Simulation summary

crystal, symmetry, system, lab value, method, remark, result
Cu₃TaTe₃S, R3m, -, -, r2SCAN+rVV10, -, bulk elastic modulus 41 GPa
Nb₇Ga₂₄Pb, P4/mmm, -, -, r2SCAN meta-GGA, -, ΔEf -0.19 eV atom⁻¹
alpha-ZnP₂, -, -, smallest direct gap 2.46 eV (optical spectra), evGW0 from r2SCAN, -, Eg^dir (evGW₀) 2.48 eV
La₃BiO, Pm3̄m, (211) surface plane, -, r2SCAN+rVV10, -, work function φ 3.02 eV
Sc₃Co, Cmcm, "(021) surface plane, spin polarisation off", -, r2SCAN meta-GGA, -, work function φ 2.86 eV
Gd₅Sb₃, P6₃/mcm, -, -, r2SCAN+rVV10, -, elongation of the Wulff shape 1; degree of flatness of the equilibrium particle shape 1.13; Wulff area fraction of the main facet family 29 %; ⟨γ⟩_Wulff 1.034 J/m2; formation energy of a 5-nanometer particle -0.890 eV atom⁻¹; sphericity Ψ of the equilibrium particle shape 0.96
thortveitite-type Cd₂As₂O₇, -, neutral O monovacancy, -, r2SCAN meta-GGA, -, change in total cell magnetization due to one vacancy 0.00 μB
SrNiZn, Pnma, -, -, r2SCAN meta-GGA, -, atomic volume 20.5 Å³/atom
zircon-type GdVO₄, -, -, -, HSE06 hybrid DFT, -, theoretical smallest valence-to-conduction band separation at the same k-point 4.52 eV; theoretical E_gap with SO coupling 4.52 eV
Ag2BeSiTe4, I-42m, -, -, r2SCAN+rVV10, -, hydrogenic donor ionization energy ED 30.8 meV; effective donor Bohr radius aD 20.3 angstrom; total (electronic + ionic) dielectric constant ε0 for screening of a point charge 11.5
SrBi2O4, C2/m, -, -, r2SCAN+rVV10, -, theoretical smallest direct bandgap minus fundamental bandgap of an isolated layer 0.13 eV; ionisation energy of a free-standing layer 4.89 eV; vacuum-level shift from one side of a freestanding layer to the other 0.00 eV; theoretical band gap increase from bulk to freestanding monolayer 0.53 eV; isolated-layer net areal moment density m/A 0 μB per nm²
BiCoO3, Pnma, -, -, r2SCAN+rVV10, -, G-modulus 91 GPa; modulus of elasticity 239 GPa
La₁₈Mn₈GaSb₃₆, C2, -, -, r2SCAN meta-GGA, -, density 6.58 g/cm³; ΔE vs. competing phases 30 meV/atom; cohesive energy 3.95 eV atom⁻¹; density of states at the Fermi energy 0.27 per eV per atom
CuAu-ordered In₀.₅Ga₀.₅Sb, -, Zn substituting for In, -, "the study of a defect (r2SCAN+rVV10, against HSE06's band edges)", -, "defect formation energy (DFE) with EF at the center of the band gap, under defect-favoring growth conditions -0.01 eV"
BiNiSe, P2₁3, "(210) surface plane, spin polarisation off", -, RPBE, -, surface energy 0.37 J/m2
Er2TeO6, P42/mnm, -, -, HSE06 hybrid DFT, -, atomic volume 13.2 Å³/atom
Hf₂TiN₃, I4/mmm, Cl interstitial defect, -, r2SCAN meta-GGA, -, V(host + one Cl atom) − V(host) 20.6 Å3; total magnetic moment of the cell with one extra Cl atom relative to the pristine cell 0.00 μB
pyrite-type GeN₂, -, Li substituting for Ge, -, "r2SCAN, against HSE06's band edges", -, "trap depth of the deepest defect level, relative to the nearest band edge 0.89 eV"
Cu8Sn3VSe4S8, Cm, -, -, HSE06 hybrid DFT, -, theoretical band gap 0.00 eV
Ni₅ZnGa₂, Cmmm, -, -, r2SCAN meta-GGA, -, surface energy for the energetically favored orientation and termination 1.66 J/m2
YNiGa, Pnma, -, -, r2SCAN+rVV10, -, bulk elastic modulus 102 GPa
CuBe2GaTe4, I-4, (110) surface, -, r2SCAN meta-GGA, -, surface energy 0.48 J/m2
hexagonal YGaO3, P63cm, -, -, HSE06 hybrid DFT, -, theoretical smallest valence-to-conduction band separation at the same k-point 4.76 eV
Y₃ZnN, Pm3̄m, -, -, r2SCAN meta-GGA, -, net magnetic moment μ 0.00 Bohr magnetons per atom
ZrCd, P4/nmm, (001) surface plane, -, r2SCAN meta-GGA, -, surface energy 0.94 J/m2
Tb₃Fe₂Ni₇, R3̄m, -, -, r2SCAN meta-GGA, 4f moments left out, largest atomic magnetic moment 2.90 μB; magnetization 0.00 T; abs((N_↑ − N_↓)/(N_↑ + N_↓)) at EF 0.00 %; energetic preference for ferromagnetism over the lowest-lying alternative ordering -10 meV per magnetic atom
GaTaO₄, Pnc2, (110) surface plane, -, r2SCAN meta-GGA, -, CBM depth below vacuum (semi-local functional) 4.23 eV; E_vac − E_VBM (semilocal DFT) 8.18 eV
inverse trirutile Cr₂WO₆, P4₂/mnm, -, -, HSE06 hybrid DFT, -, theoretical smallest valence-to-conduction band separation at the same k-point 3.05 eV; theoretical E_gap with SO coupling 2.79 eV
Sc₃Rh₂In₃, P6̄2m, -, -, r2SCAN meta-GGA, -, atomic volume 19.7 Å³/atom
La16Cu15ZnSb32, I-42m, -, -, r2SCAN meta-GGA, -, density 7.35 g/cm³; ΔE vs. competing phases -1 meV/atom; cohesive energy 4.03 eV atom⁻¹; density of states at the Fermi energy 0.29 per eV per atom
Y₆In₃O₂, I4/mmm, -, -, r2SCAN+rVV10, -, density 5.65 g/cm³; ΔE vs. competing phases 87 meV/atom; cohesive energy 5.12 eV atom⁻¹; density of states at the Fermi energy 0.40 per eV per atom
NaBaMn₄As₄, P4/mmm, -, -, r2SCAN meta-GGA, -, atomic volume 21.6 Å³/atom